HSE06 run on Co2 Li1 Na1 O4 (space group P63/mmc, #194) finished: calculated smallest direct band-gap energy Eg,dir = 4.24 eV
r2SCAN run on Cr1 N2 W1 (space group P-6m2, #187), NM calculation finished: crystal density = 11.89 g/cm³, E_coh = 5.59 eV atom⁻¹, DOS(EF) = 0.796 per eV per atom
r2SCAN run on Ca4Ni2RuC5 (space group C2/m) finished: mean atomic volume = 16.1 Å³ per atom
r2SCAN run on As2 P1 Si3 (space group Amm2, #38) finished: mean atomic volume = 25.2 Å³ per atom
r2SCANh run on LaBS3 (space group P21) finished: mean atomic volume = 21.2 Å³ per atom
PBE run on Br2 Cr1 Mg2 O4 (space group Amm2, #38) finished: calculated VBM–CBM gap = 2.22 eV
HSE06 run on α′-Ga2S3 (space group Cc, #9) finished: calculated VBM–CBM gap = 2.98 eV [experiment: band gap 2.8 eV]
r2SCAN run on O4 Pb1 Sn3 (space group P4/nmm, #129) finished: mean atomic volume = 18.9 Å³ per atom
r2SCAN+U run on BaFe3Ti4O12 (space group Im-3) finished: mean atomic volume = 10.8 Å³ per atom
r2SCAN run on half-Heusler TaRuSb finished: crystal density = 11.51 g/cm³, ΔE vs. competing phases = -134 meV atom⁻¹, E_coh = 6.06 eV atom⁻¹
r2SCAN run on CaCu5-type ThFe5 finished: ΔEf = 0.02 eV atom⁻¹
PBE run on Li2 Pd1 (space group P6/mmm, #191) finished: net spin moment = 0.00 μB per atom
r2SCAN+rVV10 run on Hf2 Hg1 O6 Sr1 (space group Imm2, #44) finished: ΔEf = -3.07 eV atom⁻¹
r2SCAN run on Ir1 Ru1 Si2 (space group P21, #4) finished: crystal density = 10.93 g/cm³, ΔE vs. competing phases = 111 meV atom⁻¹, E_coh = 6.27 eV atom⁻¹, DOS(EF) = 0.55 per eV per atom
r2SCAN+U run on CaCrO(AsO4) (space group C2/c) finished: crystal density = 4.30 g/cm³, ΔE vs. competing phases = 45 meV atom⁻¹
r2SCAN run on Bi1 Na5 O4 (space group Cm, #8) finished: mean atomic volume = 16.2 Å³ per atom
LDA run on N3 P1 Si1 (space group Cc, #9) finished: mean atomic volume = 11.1 Å³ per atom
r2SCAN run on Bi1 Ir1 La1 O6 (space group Pc, #7) finished: ΔEf = -1.74 eV atom⁻¹
r2SCAN run on Ga1 Mn1 O6 Ru1 (space group P42nm, #102) finished: maximum local magnetic moment = 2.40 μ_B, μ_0M_s = 0.00 T
r2SCAN+U run on Bi2 Co1 Fe1 O6 (space group P21/c, #14) finished: ΔEf = -1.36 eV atom⁻¹
PBE run on half-Heusler MgAuSn finished: crystal density = 8.17 g/cm³, ΔE vs. competing phases = -41 meV atom⁻¹, E_coh = 3.02 eV atom⁻¹, DOS(EF) = 0.35 per eV per atom
r2SCAN run on CrTiSe2 (space group P-3m1) finished: ΔEf = -0.95 eV atom⁻¹
r2SCAN run on Li (space group P63/mmc) finished: mean atomic volume = 22.4 Å³ per atom [experiment: Li (Im-3m): volume 21.61 Å³/atom (293 K, diffraction)]
HSE06 run on cubic K2NaYF6 finished: calculated smallest direct band-gap energy Eg,dir = 8.58 eV
PBEsol+DMFT at 600 K with a fixed double counting run on MnBe2 (space group P63/mmc), double counting: fixed, kelvin: 600 finished: share of the density of states projected onto magnetic ions at the poorer gap edge in dynamical mean-field theory (0 if there is no gap or a wide band sets it) = 0.0 %
r2SCAN+rVV10 run on TlPbXeF3 (space group P4/nmm) finished: bulk modulus K = 15 GPa
r2SCAN+U run on Sc3V2F15 (space group Pmm2) finished: net spin moment = 0.00 μB per atom
GW (G0W0@r2SCAN) run on forsterite (Mg2SiO4) (space group Pnma) finished: calculated VBM–CBM gap = 8.39 eV [experiment: optical gap 8.4 eV (optical absorption and reflectivity)]
PBE run on Cr1 H1 O2 Sr1 (space group P3121, #152) finished: maximum local magnetic moment = 2.06 μ_B, μ_0M_s = 0.00 T, energy change from FM to the most stable non-FM ordering = -166 meV per magnetic atom
TASK run on B3 Ca5 F1 O9 (space group Cm, #8) finished: calculated Eg,dir^TASK − Eg,fund^TASK = 0.00 eV
r2SCAN run on Cu3 O4 (space group C2/m, #12) finished: mean atomic volume = 10.4 Å³ per atom
a learned potential, on a structure that the potential relaxed and DFT didn't run on LiSc2MoC2 (space group P-6m2) finished: V_MLIP (MLIP-relaxed geometry, not DFT-relaxed) = 15.05 Å³ per atom, MLIP formation energy (MLIP-relaxed structure, no DFT relaxation) = -0.373 eV atom⁻¹, ML-potential decomposition energy (negative if stable, structure relaxed by the potential and not by DFT) = 84 meV atom⁻¹